Calculated properties

Q: What does LDA give for 1T-TaSe₂ ((0001)-plane biaxial strain: -4.5%, cell clamped out of plane) (remark: without LO-TO splitting)?
A: The highest optical phonon frequency at Γ is 286 cm^-1.

Task: estimate the GFN1-xTB (tight binding) result for Ga7P4As3 (Cm).
Answer: lowest zone-centre optic mode frequency (negative when imaginary) 58.25 cm^-1

Task: estimate the PBE result for willemite-II Si₃N₄ (I4̄3d).
Answer: calculated E_g 4.03 eV
Experiment gives Si3N4 (amorphous) a band gap of 5.0 eV (stoichiometric).

Task: estimate the PET-MAD-S 1.6 (machine-learned potential) result for AuCs₂F₄ (I4/mmm) (biaxially strained by -1.2% in the (001) plane).
Answer: E_strained − E_unstrained 1.048 meV/atom and half-trace of the in-plane stress tensor (compression negative) -0.625 GPa

Task: estimate the rigid-ion Morse (force field) result for Zn₄GeSiO₈ (I4̄).
Answer: elastic tensor component C44 69.06 GPa, ν_VRH 0.363, longitudinal sound velocity v_l (polycrystalline) 6.218 km/s, transverse sound velocity v_t of the polycrystalline aggregate 2.883 km/s and Debye temperature from elastic constants 425.9 K

Q: What does PET-OMat-S (machine-learned potential) give for Mn3Cu3AsP2 (P-62m) (remark: not the ground state; without LO-TO splitting)?
A: The highest optical phonon frequency at Γ is 313 cm^-1.

Q: What does PET-MAD-S 1.6 (machine-learned potential) give for a sheet of WMoTe4?
A: The average two-dimensional elastic modulus E_2D is 75.96 N/m.

Task: estimate the PBE result for a 2D slab of BSb (biaxially strained in plane by -1%).
Answer: valence band maximum below the vacuum level 4.56 eV

Task: estimate the PET-OMat-S (machine-learned potential) result for Pt₂Ca (Fd3̄m) (in the CaAl₂ lattice).
Answer: bulk modulus 73 GPa

Task: estimate the MACE-MPA-0 (machine-learned potential) result for MgCdZn2O4 (Pm).
Answer: V/N 13.4 Å³/atom

Task: estimate the rSCAN result for CaSrPCl (P4/mmm).
Answer: average electron effective mass 0.21 m_e

Q: What does SevenNet-0 (machine-learned potential) give for Ti₂BiLiO₆ (R3) ((0001)-plane biaxial strain: +2%, cell clamped out of plane)?
A: The E_strained − E_unstrained is 7.056 meV/atom and the half-trace of the in-plane stress tensor (compression negative) is 4.613 GPa.

Task: estimate the PBE result for SnMg₂GeO₆ (R3).
Answer: static dielectric constant ε_0 13.0

Task: estimate the GFN1-xTB (tight binding) result for Ge₉Sn₂Si (Cm).
Answer: V/N 25.2 Å³/atom

Task: estimate the PET-OMat-S (machine-learned potential) result for delta-NbN.
Answer: V/N 11.1 Å³/atom
When it is measured, the volume is 10.47 Å³/atom (diffraction).

Task: estimate the PBEsol result for sulvanite-type NbCu₃S₄.
Answer: ν_VRH 0.243, longitudinal sound velocity v_l (polycrystalline) 4.428 km/s, transverse sound velocity v_t of the polycrystalline aggregate 2.579 km/s and Debye temperature from elastic constants 314.7 K

Q: What does PBEsol give for Mg₂Co₃Fe₃C₂ (P4mm) (uniaxial strain ε = +0.5% along [110])?
A: The ⟨ε_⊥⟩ is -0.140 %.

Q: What does PBE give for B4 MgO ((0001)-plane biaxial strain: +2.25%, cell clamped out of plane)?
A: The lowest zone-centre optic mode frequency (negative when imaginary) is 194.8 cm^-1, the ε_∞ (isotropic average) is 3.025, the directionally averaged long-wavelength refractive index is 1.739 and the Δn (n_e − n_o) is 0.029.
As measured, unstrained MgO (Fm-3m) has an electronic permittivity of 2.95 (square of refractive index) and a refractive index of 1.71 (at 2000 nm).

Task: estimate the PBE+D3(BJ) result for ZrHf₃S₆Se₂ (Pm) (biaxially strained by +4.5% in the (001) plane).
Answer: calculated E_g 0.72 eV

Q: What does LDA give for Zn₂Cd₄SSe₅ (P3m1) (remark: doubtful: it includes the strain energy of another functional's geometry)?
A: The formation energy is -0.57 eV atom⁻¹.

Q: What does PBEsol give for CrRuCN (P6̄m2)?
A: The density ρ is 8.439 g/cc, the average nearest-neighbor distance is 2.032 angstrom, the a-axis length is 2.767 angstrom, the lattice parameter c is 10.63 angstrom and the avg. NN distance at the Cr site (6 neighbors) is 2.007 angstrom.

Q: What does PET-OMat-S (machine-learned potential) give for alpha-GeTe (R3m) (biaxially strained by +1% in the (0001) plane) (remark: without LO-TO splitting)?
A: The highest optical phonon frequency at Γ is 143 cm^-1.
In experiments on unstrained GeTe (rhombohedral, R3m), the highest zone-centre phonon is 122 cm⁻¹ (A1 mode, Raman).

Q: What does PBE+D3(BJ) give for SnReTeO8 (P3m1)?
A: The density ρ is 4.879 g/cc, the average nearest-neighbor distance is 1.825 angstrom, the a-axis length is 5.964 angstrom, the lattice parameter c is 6.193 angstrom and the avg. NN distance at the Re site (4 neighbors) is 1.758 angstrom.

Task: estimate the PBE result for alpha-Ti.
Answer: V/N 17.3 Å³/atom
Experiment gives it a volume of 17.66 Å³/atom (diffraction).